DFT-HSE06 run on Ga0.5Al1.5O3 (space group R-3c), disordered solid solution finished: theoretical bandgap energy = 6.81 eV; vs lab value: Ga0.5Al1.5O3 (alloy, R-3c): band gap = 7.88 eV (film, XPS energy-loss onset)
DFT-r2SCAN run on epsilon-Ag3Sn, dilute V impurity (remark: it replaces Ag) finished: solution energy at the solubility limit = 0.85 eV, ΔV = -1.4 Å³ per solute atom, impurity moment μ_imp = 2.7 Bohr magnetons
DFT-r2SCAN run on KLi2BO3(010) surface (space group Pnma), terminated by Li over O finished: displacement of surface lithium atoms away from the middle of the slab = -0.26 Å
r²SCAN+rVV10 run on FeWTe2 (space group P3m1) finished: Fe spin moment magnitude (with SOC) = 0.36 Bohr magnetons
DFT-HSE06 run on Mg2CdTe3 (space group Cc), interstitial H atom finished: (+1/-1) CTL above the VBM = 1.36 eV, (+1/-1) CTL below the CBM = 1.35 eV
r²SCAN+rVV10 with HSE06 band edges run on CsSmSiS4 (space group P212121), vacancy on the S sublattice, Wyckoff position 4a at (0.11, 0.25, 0.85), chemical potentials most favourable to the defect finished: defect formation energy at the valence band maximum (q = +2) = -1.23 eV, defect formation energy at the valence band maximum (q = +1) = 0.07 eV, defect formation energy at the valence band maximum (q = 0) = 1.58 eV
DFT-r2SCAN run on Ca2BiO2(AsO4) (space group Cmc21), neutral vacancy on the Bi sublattice, in the bismuth-rich limit finished: E_f = 6.63 eV
DFT-r2SCAN run on CaFeOSe(130) surface (space group Cmc21), terminated by O over Fe finished: height of occupied surface states above the valence-band maximum (VBM) = 0.27 eV, isotropic part of the surface stress tensor (positive for tension) = 0.4 N/m